Computed values

PBE+D3 predicts that CdSn<sub>2</sub>ZnO<sub>4</sub> in #107 (on the lattice of MgSn2ZnO4) has an electron effective mass of 0.49 electron masses.
PET-OMAD-S (machine-learned potential) predicts that hcp Mg in P63/mmc (-0.8% biaxial strain in the (11-20) plane) (remark: without LO-TO splitting) has a highest zone-center phonon of 258 cm⁻¹. Experimentally, unstrained Mg (hcp, P63/mmc) has a highest zone-centre phonon of 7.23 THz (290 K, Γ3+ mode, from force-constant fit to measured phonon data).
GFN1-xTB (tight binding) predicts that NbW3S3Se5 in Pm has a density of states within about 0.4 eV of the Fermi level of 0.297 states/eV per atom, a shear modulus (Hill average) of 27.60 GPa and a Young's modulus (Hill average) of 71.23 GPa.
PBE+D3(BJ) gives Mo4SSe5Te2 in Pm (-0.75% uniaxial strain along [010]) a lattice constant a of 5.742 Å, a lattice constant b of 3.286 Å, a lattice constant c of 12.89 Å, a density of 7.278 g/cm³, a mean distance to the nearest neighbour of 2.525 Å and a shortest distance from Se to its first shell of neighbours of 2.524 Å.
WC gives SnPS<sub>3</sub> in #14 (+1.5% biaxial strain in the (001) plane) a computed smallest direct gap of 1.858 eV.
PBEsol predicts that ZrSiO4 in P321 (remark: doubtful) has a mean distance to the nearest neighbour of 1.758 Å.
rigid-ion Morse (force field) predicts that Ba<sub>2</sub>ZrTiO<sub>6</sub> in #123 (+0.8% uniaxial strain along [001]) has an energy relative to the unstrained cell of 0.676 meV/atom and a uniaxial stress, positive in tension of 1.936 GPa.
SevenNet-0 (machine-learned potential) gives TiNbRu<sub>2</sub> in #225 (at 15 GPa) a volume of 14.5 Å³ per atom.
LDA gives Sr2TiMnO6 in Fm-3m (+3.6% shear strain between [001] and [110]) (remark: doubtful) a hole mass (harmonic mean over directions) of 2.680 m_e.
PBE gives CoNiSi<sub>4</sub> in #12 (-4.5% biaxial strain in the (010) plane) (remark: doubtful) an energy relative to the unstrained cell of 59.96 meV/atom.
r2SCAN gives Rb<sub>4</sub>MgFe<sub>3</sub>F<sub>12</sub> in #21 a magnetic moment of 0.60 μB per atom.
PBE predicts that La<sub>2</sub>Y<sub>2</sub>N<sub>3</sub>F<sub>3</sub> in #6 (+1.6% uniaxial strain along [001], other dimensions held) has an electron effective mass of 0.57 electron masses.
revPBE gives a 2D slab of ordered Sn<sub>0.5</sub>Ge<sub>0.5</sub>Te (remark: doubtful) an electron affinity of 3.27 eV.
LDA gives Mn<sub>2</sub>GaB<sub>2</sub> in #65 (remark: doubtful: it includes the strain energy of another functional's geometry) a formation energy of -0.35 eV per atom.
HSE06@PBE predicts that KAgPdBr<sub>4</sub> in #47 has a computed smallest direct gap of 2.289 eV.
HSE06@PBE gives fluorite-type SrCl2 in Fm-3m (+1.5% shear strain between [110] and [001]) a computed band gap of 6.47 eV. As measured, unstrained SrCl2 (Fm-3m) has a band gap of 7.5 eV (Cl K and L2).
rigid-ion Morse (force field) gives ordered Mg<sub>0.6</sub>Zn<sub>0.4</sub>O in #12 a volume of 9.3 Å³ per atom.
LDA predicts that Ni<sub>5</sub>Au<sub>3</sub> in #139 (-2% biaxial strain in the (110) plane) has a density of states within about 0.2 eV of the Fermi level of 1.563 states/eV per atom, a spin polarisation near the Fermi level of -67.62 % and a largest spin moment on one atom of 0.527 μB.
PBEsol predicts that CdHgSSe in #160 (+2.4% uniaxial strain along [0001], other dimensions held) has a mean distance to the nearest neighbour of 2.582 Å, a shortest distance from S to its first shell of neighbours of 2.552 Å and a longest distance from S to its first shell of neighbours of 2.588 Å.
PBE predicts that La<sub>5</sub>YO<sub>9</sub> in #156 (-2.4% biaxial strain in the (0001) plane) has a strain normal to the (0001) plane of 2.839 %.
PBE predicts that MoIrSi in F-43m (on the lattice of MoCoSi) (remark: without LO-TO splitting) has a highest zone-center phonon of 386 cm⁻¹.
rev-vdW-DF2 predicts that MgSnO<sub>2</sub> in #11 has a density of 4.489 g/cm³, a mean distance to the nearest neighbour of 2.043 Å, a lattice constant a of 4.986 Å, a lattice constant b of 3.559 Å, a lattice constant c of 7.496 Å and a β of the conventional cell of 103.3 °.
PBEsol predicts that ZrTa in Cmmm has a density of states at the Fermi level of 1.651 states/eV per atom, a mean Fermi velocity of 4.356 10⁵ m/s, a shear modulus (Hill average) of 34.87 GPa, a Young's modulus (Hill average) of 96.71 GPa, a Poisson's ratio (Hill average) of 0.387 and a longitudinal speed of sound in a polycrystal of 4.027 km/s.
PBE+U gives LuV<sub>4</sub>Cr<sub>3</sub>O<sub>12</sub> in #12 a magnetic moment of 0.15 μB per atom.